Calculated properties

## hexagonal Zr3InN2 (space group P63/mmc), at 16 GPa
DFT (LDA) results
electronic density of states near the Fermi level (within about 0.4 eV): 0.473 states/eV per atom

## TiAu2Al (space group P4/mmm)
WC results
total magnetic moment per atom: 0.23 Bohr magnetons per atom

## monoclinic Zr6MoWN12 (space group Cm)
DFT-PBEsol results
me*: 0.88 m0

## rhombohedral CrB2 (space group R-3m), -1.2% biaxial strain in the (10-10) plane
OFR2 results
mean atomic volume: 7.6 A^3/atom
measured: unstrained CrB2 (P6/mmm): volume = 7.82 Å³/atom (diffraction)

## trigonal MgV2O6 (space group P-31m)
SevenNet-l3i5 (machine-learned potential) results
mean atomic volume: 10.7 A^3/atom
measured: MgV2O6 (C2/m): volume = 11.28 Å³/atom (diffraction)

## orthorhombic Zr2Te (space group Cmcm), +3% biaxial strain in the (010) plane
r2SCAN+SOC results
electronic density of states near the Fermi level (within about 0.2 eV): 0.644 states/eV per atom

## Sc9Al3O2 (space group P-3m1), -3.6% uniaxial strain along [11-20]
DFT-PBEsol results
energy difference ΔE with respect to the unstrained lattice: 11.69 meV atom⁻¹
uniaxial stress (tension positive): -6.010 GPa

## rhombohedral GaS (space group R-3m), +1.2% uniaxial strain along [11-20]
HSE06+D3 results
mean atomic volume: 22.0 A^3/atom
measured: unstrained GaS (P63/mmc): volume = 21.57 Å³/atom (diffraction)

## orthorhombic Mn2AlGaGe2 (space group Imma), spins ferromagnetic
DFT-PBEsol results
unit-cell parameter a: 5.467 Å
cell parameter along the b axis: 5.480 Å
lattice parameter c: 11.53 Å
mass per unit volume: 6.767 g cm⁻³
mean NN distance: 2.499 Å

## Ca2Au2STeF2 (space group P4mm)
vdW-DF3-opt1 results
lowest q = 0 optical phonon frequency ν_opt (minus sign if imaginary): -82.67 cm^-1

## trigonal SnGeTe3 (space group P-31m)
SCAN results
remark: doubtful: it includes the strain energy of another functional's geometry
heat of formation: -0.11 eV atom⁻¹

## Co4N (space group Pm-3m), at 16 GPa
PBEsol+SOC results
total magnetic moment per atom: 1.22 Bohr magnetons per atom

## orthorhombic SrPt2B2 (space group Fddd)
vdW-DF3-opt2 results
electronic density of states near the Fermi level (within about 0.2 eV): 0.438 states/eV per atom

## monoclinic Na2I3Br (space group C2/m)
DD-RSH-CAM results
calculated band gap: 3.43 eV

## tetragonal HfRh4In2Si (space group P4/mmm), +2% biaxial strain in the (001) plane
DFT-HSE06 results
remark: doubtful
energy difference ΔE with respect to the unstrained lattice: 10.03 meV atom⁻¹

## tetragonal Ta2Pt9Ni (space group P4/mmm)
HISS results
total magnetic moment per atom: 0.13 Bohr magnetons per atom

## cubic ScPtCuGa (space group F-43m)
DFT (LDA) results
mean atomic volume: 14.7 A^3/atom

## AgRbSn2O3 (space group R-3m)
DFT-HSE06 results
calculated band gap: 1.27 eV

## monoclinic Ti5S4Se6 (space group C2/m)
rev-vdW-DF2 results
electronic density of states near the Fermi level (within about 0.4 eV): 0.334 states/eV per atom

## trigonal Mo2SSe3 (space group P3m1), +1.5% biaxial strain in the (0001) plane
rev-vdW-DF2 results
lowest q = 0 optical phonon frequency ν_opt (minus sign if imaginary): 26.67 cm^-1

## trigonal CoCu3C6N6 (space group P-31m)
DFT-r2SCAN results
remark: doubtful: two programs disagree under PBEsol
unit-cell parameter a: 6.457 Å
lattice parameter c: 7.038 Å
mean Cu-site bond distance (CN = 2): 1.800 Å
measured: a = 6.909, c = 6.708 Å (trigonal Ag3[Co(CN)6] type, 300 K, synchrotron powder XRD)

## cubic Cs2TlAlCl6 (space group Fm-3m)
HSE06+BSE results
binding energy Eb of the lowest-energy direct exciton: 0.935 eV
photon energy of the first optically allowed exciton resonance: 4.410 eV
refractive index at λ = 589 nm from the Bethe–Salpeter equation: 1.957

## kyanite (Al2SiO5), -2.4% uniaxial strain along [100]
DFT-r2SCAN results
mean atomic volume: 9.0 A^3/atom
measured: unstrained Al2SiO5 (P-1): volume = 9.19 Å³/atom (diffraction)

## TiSi4C5 (space group R3m), +2% uniaxial strain along [1-100], other dimensions held
DFT-r2SCAN results
mean NN distance: 1.906 Å
minimum distance from Si to its nearest neighbors: 1.863 Å
distance from silicon to the furthest atom in its first coordination sphere: 1.935 Å